Simulation summary

formula & symmetry & system & theory & remark & result & measured \\
\hline
HfSSe & P3m1 & - & PET-OMAD-S+D3(BJ) (machine-learned potential) & - & volume per atom 21 Å³/atom & - \\
Ta2VSi2Ge & Cmmm & - & r²SCAN & - & DOS within ~0.2 eV of EF 0.495 states/eV per atom & - \\
Ge₆SiC & P3m1 & (0001) biaxial strain, ε = -1.5% & PBEsol & - & volume per atom 19 Å³/atom & - \\
Zn4SeTe3 & R3m & - & PET-OMAD-S (machine-learned potential) & - & volume per atom 27 Å³/atom & - \\
MgHfBi & P4/nmm & - & HSE06 & - & theoretical band gap Eg 0.0 eV & - \\
MgMnNi₄Au₂N₂ & I4/mmm & - & optPBE-vdW & not the ground state & νH 0.335; polycrystalline longitudinal sound velocity 4.943 km s⁻¹; polycrystalline transverse sound velocity 2.461 km s⁻¹; Debye temperature (elastic) 357.6 K & - \\
CaMg2Sb2 & P-3m1 & at 4 GPa & LDA & - & volume per atom 25 Å³/atom & CaMg2Sb2 (P-3m1) at ambient pressure: volume = 28.51 Å³/atom (diffraction) \\
ZrAuGa & F-43m & - & WC & - & conduction-band effective mass 0.37 m₀ & - \\
CuAu-ordered copper indium sulfide & - & - & PBEsol & - & lowest zone-center optical phonon frequency (negative if imaginary) 65.38 1/cm & - \\
TaMoSi₄C₆ & P3m1 & - & HSE06 & - & DOS within ~0.4 eV of EF 0.218 states/eV per atom & - \\
AlInGaBAs₄ & Pm & - & MS1 & - & enthalpy of mixing ΔH_mix from the Pmm2 end members In₂GaBAs₄ and Al₂GaBAs₄ 3.656 meV atom⁻¹ & - \\
CV₂ & P3̄m1 & -2.4% [112̄0] uniaxial strain & HSE06 & - & DOS within ~0.2 eV of EF 0.223 states/eV per atom; energy relative to the unstrained structure 5.035 meV atom⁻¹; uniaxial stress σ (positive in tension) -8.543 GPa & - \\